Calculated properties

## AgNbO3 (Cmcm), +0.5% uniaxial strain along [001]
PET-OMAD-S (machine-learned potential) results
volume: 12.0 Å³ per atom
experiment: unstrained AgNbO3 (Pbcm): volume = 12.15 Å³/atom (292 K, diffraction)

## BN2Ni (P-6m2)
DFT (LDA) results
volume: 10.6 Å³ per atom

## O4Ru (C2/c), at 2 GPa
r2SCAN+D3(BJ) results
volume: 13.3 Å³ per atom

## tetragonal SrHfO3 (I4/mcm), -0.75% biaxial strain in the (001) plane
DFT (PBEsol) results
volume: 13.4 Å³ per atom

## BiRuZr (P-62m), at 2 GPa
PET-OMAD-S (machine-learned potential) results
volume: 19.3 Å³ per atom

## AgBiCu2 (F-43m)
PET-OMat-S (machine-learned potential) results
volume: 18.2 Å³ per atom

## Al2CoCu (Cmme), -1.5% biaxial strain in the (001) plane
PET-OMAD-S (machine-learned potential) results
volume: 11.8 Å³ per atom

## Fe2Ge2La (I4/mmm)
DFT (PBEsol) results
volume: 16.7 Å³ per atom

## diamond cubic Sn, +3% uniaxial strain along [111]
GFN1-xTB (tight binding) results
volume: 34.8 Å³ per atom
experiment: unstrained Sn (Fd-3m): volume = 34.19 Å³/atom (diffraction)

## PtSn4 (Ccce)
DFT (PBEsol) results
volume: 23.4 Å³ per atom
experiment: volume = 23.39 Å³/atom (diffraction)

## AlN8Sc6Y (Pmm2)
MACE-MPA-0 (machine-learned potential) results
volume: 11.6 Å³ per atom

## Al5As6Ga (Pmm2), -1.5% biaxial strain in the (001) plane
DFT (PBE) results
volume: 23.2 Å³ per atom